First-principles data

optB86b-vdW gives hexagonal PbSi (space group P6₃/mmc, no. 194) an average volume per atom of 25.1 Å^3/atom.
GLLB-SC predicts that tetragonal HfO₆Sr₂Ti (space group P4/mmm, no. 123) (+1% [100] uniaxial strain) has a conduction-band effective mass of 0.94 mₑ.
DFT (PBEsol) gives WZ AsIn a lowest zone-center optical phonon frequency (negative if imaginary) of 36.55 cm⁻¹.
DFT (PBE) gives rhombohedral LaNd (space group R-3m, no. 166) a lattice parameter a of 3.682 Å, a c-axis lattice parameter of 18.15 Å, a ρ of 6.622 g/cm3, an average distance from each atom to its closest neighbor of 3.682 Å, a smallest first-neighbour distance of lanthanum of 3.682 Å and a maximum distance from La to its first-shell neighbors of 3.697 Å.
PET-OMat-S (machine-learned potential) gives Hf3NbC4 (space group Pm-3m) (remark: without LO-TO splitting) a highest Γ-point phonon frequency of 583 cm⁻¹.
PET-OMAD-S (machine-learned potential) predicts that ScInAl2N4 (space group I-4) (+1.2% uniaxial strain along [001]) has an average volume per atom of 12.5 Å^3/atom.
PBE0@PBE gives TaNbO5 (space group Pmn21) (+3% uniaxial strain along [001]) a calculated energy gap of 4.70 eV.
rev-vdW-DF2 gives orthorhombic Al₃B₅N₈ (space group Pmm2, no. 25) (remark: doubtful) a direction-averaged hole mass m_h (harmonic mean) of 1.101 mₑ.
PET-OMat-S (machine-learned potential) predicts that trigonal Mo₂N₄WZr (space group P-3m1, no. 164) has a lowest zone-center optical phonon frequency (negative if imaginary) of 97.24 cm⁻¹.
PBE+D3 predicts that orthorhombic BaSb₂Sr₂ (space group Cmc2₁, no. 36) (remark: doubtful: it relaxed to a cell whose proportions differ from the given one's by over 8%) has a calculated E_g^dir of 0.859 eV.
PBE+D3(BJ) gives tetragonal Br₆CsGe₂Rb (space group P4/mmm, no. 123) (remark: doubtful: it includes the strain energy of another functional's geometry) a formation energy of -1.30 eV atom⁻¹.
DFT (PBE) gives tetragonal C₂CdGaMn₆ (space group P4/mmm, no. 123) a density of electronic states g(E) within roughly 0.2 eV on either side of the Fermi level of 0.821 states/eV per atom, a spin polarization near E_F of -22.77 % and a maximum local spin moment of 2.902 μ_B.
r2SCAN+D3(BJ) predicts that trigonal In₄SSe₃ (space group P3m1, no. 156) has a conduction-band effective mass of 0.14 mₑ.
DFT (PBEsol) predicts that cubic CeNi₄Zr (space group F-43m, no. 216) (-3% biaxial strain in (001), no Poisson relaxation) has a density of electronic states g(E) within roughly 0.2 eV on either side of the Fermi level of 1.390 states/eV per atom and an avg. in-plane stress (+ = tension) of -12.11 GPa.
MACE-MPA-0 (machine-learned potential) gives trigonal Ag₂BiCu (space group P3m1, no. 156) a shear modulus (VRH average) of 7.40 GPa, a Hill-averaged Young's modulus of 21.33 GPa, an elastic stiffness coefficient c11 of 67.32 GPa, an elastic stiffness coefficient c12 of 53.98 GPa, an elastic stiffness coefficient c13 of 57.20 GPa and an elastic stiffness coefficient c33 of 82.72 GPa.
PET-OMat-S (machine-learned potential) predicts that cubic B₆La (space group Pm-3m, no. 221) (+3% [110]/[001] shear strain) (remark: without LO-TO splitting) has a highest Γ-point phonon frequency of 1259 cm⁻¹. Experimentally, unstrained B6La (Pm-3m) has a highest zone-centre phonon of 1234 cm⁻¹ (powder, Raman scattering).
DFT (PBEsol) gives tetragonal Br₅KSn₂ (space group I4/mcm, no. 140) an average volume per atom of 30.8 Å^3/atom.
DFT (PBE) predicts that orthorhombic CsLaSi₄ (space group Pmmm, no. 47) has a formation energy of -0.21 eV atom⁻¹.
DFT (PBE) predicts that tetragonal CoCuLa₂Sb₄ (space group P-4m2, no. 115) has a lattice parameter a of 4.445 Å, a c-axis lattice parameter of 10.09 Å, a ρ of 7.389 g/cm3 and an average distance from each atom to its closest neighbor of 2.918 Å.
DFT (PBE) predicts that orthorhombic OP₂Si₂ (space group Cmc2₁, no. 36) (-2% (001) biaxial strain) has a conduction-band effective mass of 0.44 mₑ.
DFT (PBEsol) gives rhombohedral PbSeSnTe (space group R3m, no. 160) (-2.4% (0001) biaxial strain) a lowest zone-center optical phonon frequency (negative if imaginary) of 37.42 cm⁻¹.
SCAN predicts that hcp Al (space group P63/mmc) has an average volume per atom of 16.4 Å^3/atom. Measurements on Al (Fm-3m) find a volume of 16.41 Å³/atom (diffraction).
PBEsol+D3(BJ) predicts that trigonal AlAs₃Ga₂ (space group P3m1, no. 156) (+2.4% (0001) biaxial strain) has a direction-averaged hole mass m_h (harmonic mean) of 0.286 mₑ.
hybrid DFT (HSE06) gives tetragonal O₆Pb₂ScTa (space group P4/mmm, no. 123) a calculated energy gap of 3.12 eV.